DFT results

rhombohedral Mn3ZnS2Te2 (R3m)
functional: N12
remark: not the ground state
total magnetic moment per atom: 1.8 Bohr magnetons per atom

rhombohedral dysprosium yttrium silicide DyY2Si6 (R-3m)
functional: PBEsol
total magnetic moment per atom: 0.5 Bohr magnetons per atom

triclinic gadolinium copper oxide Gd3CuO6 (P-1)
functional: HSE06
total magnetic moment per atom: 2.1 Bohr magnetons per atom

cubic intermetallic Dy2CuAu (Fm-3m)
functional: PBEsol
total magnetic moment per atom: 2.4 Bohr magnetons per atom

monoclinic hafnium vanadium iodide HfVI6 (C2/m)
functional: mBEEF
total magnetic moment per atom: 0.0 Bohr magnetons per atom

rhombohedral manganese sulfide MnS2 (R-3m)
functional: r2SCAN
total magnetic moment per atom: 1.0 Bohr magnetons per atom

cubic lead iron oxide PbFeO3 (Pm-3m)
functional: HSE12
total magnetic moment per atom: 0.8 Bohr magnetons per atom

trigonal chromium gallium telluride CrGa2Te4 (P-3m1)
functional: LDA+U
total magnetic moment per atom: 0.5 Bohr magnetons per atom

VPb2I6 (C2/m)
functional: LC-ωPBE
total magnetic moment per atom: 0.3 Bohr magnetons per atom

cubic intermetallic Mn2CoSn (F-43m), -1% (111) biaxial strain
functional: optB88-vdW
remark: doubtful: the run may have ended in a false, metastable or unconverged electronic or spin state
total magnetic moment per atom: 1.8 Bohr magnetons per atom
observed: unstrained Mn2CoSn (F-43m): saturation moment per atom = 0.745 μB (polycrystal, 5 K, SQUID)

Mn2Fe2HfZrSi4 (C222)
functional: PBEsol
total magnetic moment per atom: 0.6 Bohr magnetons per atom

orthorhombic intermetallic FeAl (Imma), (001)-plane biaxial strain: +3%, cell clamped out of plane
functional: r2SCAN
total magnetic moment per atom: 1.2 Bohr magnetons per atom

MnFe2Zn4 (R-3m)
functional: LDA
total magnetic moment per atom: 0.9 Bohr magnetons per atom

rhombohedral copper yttrium bismuth oxide Cu2YBiO6 (R3)
functional: LDA
total magnetic moment per atom: 0.0 Bohr magnetons per atom

rhombohedral osmium aluminum chloride OsAlCl6 (R-3m)
functional: r2SCAN+rVV10
remark: not the ground state
total magnetic moment per atom: 0.0 Bohr magnetons per atom

triclinic CuAgTe4O10 (P-1)
functional: HSE06+D3(BJ)
total magnetic moment per atom: 0.0 Bohr magnetons per atom